DFT results

formula; symmetry; case; functional; remark; result; measured
Rb₃KSe₂; #115; -; SCAN; -; theoretical energy gap 2.16 eV; -
Ti₅ZnAl₄; #123; -; LDA; -; density of states N(E) averaged over approximately E_F ± 0.2 eV 0.935 states/eV per atom; -
Zn₅SeTe₄; #160; -; Stillinger-Weber (force field); -; "G_Hill 24.29 GPa; modulus of elasticity (Hill average) 64.33 GPa; C11 96.08 GPa; C12 46.28 GPa; C13 41.54 GPa; C33 97.53 GPa"; -
SrCaMo2O8; I-4; -; r2SCAN; -; "highest phonon frequency at q = 0 for the cell used in the calculation 902.2 cm^-1; energy relative to the composition-weighted average of SrMoO₄ and CaMoO₄ in their I41/a forms 8.058 meV atom⁻¹"; -
Ti3Ag; P4/mmm; -; r2SCAN; -; volume 17.1 A^3/atom; volume = 17.31 Å³/atom (diffraction)
La₂O₃; #148; -; PBEsol; -; "lowest optical-branch frequency at the BZ center (negative for an imaginary mode) 97.27 cm^-1; Tr(κ_L)/3 at 300 K 5.210 W/(m·K); basal-plane (⊥ c) lattice thermal conductivity at T = 300 K 5.988 W/(m·K); κ_L,c(300 K) 3.654 W/(m·K); Tr(κ_L)/3 at 300 K with zero isotopic mass variance 5.210 W/(m·K)"; -
MoWS₆; #85; -; HSE06; without LO-TO splitting; highest optical phonon frequency at Γ 588 cm^-1; -
Rh2CuSn; Fm-3m; on the lattice of Rh2CuGe; HSEsol+SOC; -; theoretical energy gap 0.00 eV; -
Sr₃Fe₂O₅; #71; under 6 GPa; LDA+U; -; net magnetization 0.79 μB per atom; -
Y4Te3S4; C2/m; +2.4% shear strain between [100] and [010]; HISS; -; theoretical E_g (direct) 2.408 eV; -
Mo₃NbN₄; #139; -; PET-OMAD-S (machine-learned potential); without LO-TO splitting; highest optical phonon frequency at Γ 547 cm^-1; -
scheelite-type ScVO₄; #88; (110)-plane biaxial strain: +1%; r2SCAN; without LO-TO splitting; highest optical phonon frequency at Γ 844 cm^-1; unstrained ScVO4 (I41/a): highest zone-centre phonon = 826.1 cm⁻¹ (powder, Raman)
LiHg2AlSe4; I-4; +2% biaxial strain in the (110) plane; HSE06; -; theoretical E_g (direct) 1.657 eV; -
ZrMoSe₃Te; #156; under 4 GPa; HSE06; -; theoretical energy gap 0.00 eV; -
AuPd; #187; -; r2SCAN; -; volume 16.3 A^3/atom; -
Ba₂NiSbO₆; #225; -; PBEsol; -; volume 12.7 A^3/atom; -
TiAsH; #216; -; MACE-MPA-0 (machine-learned potential); -; enthalpy of formation -0.09 eV atom⁻¹; -
K2ThSnSe2S2; P2/m; -; HSE06; -; theoretical energy gap 1.86 eV; -
Sr2AgAuO4; C2/m; +0.5% biaxial strain in the (100) plane; PET-OMat-S (machine-learned potential); without LO-TO splitting; highest optical phonon frequency at Γ 534 cm^-1; -
NaBaSeF; P4/nmm; on the lattice of NaBaTeF; PBEsol; without LO-TO splitting; highest optical phonon frequency at Γ 252 cm^-1; -
TiAu₃; #123; -; PBEsol; -; bulk modulus B 165 GPa; -
BaZnTiSe₄; #125; -; PBEsol; -; electron effective mass m* 1.13 m_0; -
Pb₂CdS₂Se; #156; -; PBEsol; -; "C13 50.51 GPa; C33 89.26 GPa; C44 32.05 GPa; Poisson's ratio (Voigt–Reuss–Hill average) 0.326; polycrystalline longitudinal elastic wave velocity v_l 3.594 km/s; aggregate shear-wave velocity V_S 1.826 km/s"; -
B₂PAs; #26; +2.4% (001) biaxial strain, out-of-plane dimension fixed; GFN1-xTB (tight binding); -; lowest optical-branch frequency at the BZ center (negative for an imaginary mode) 129.8 cm^-1; -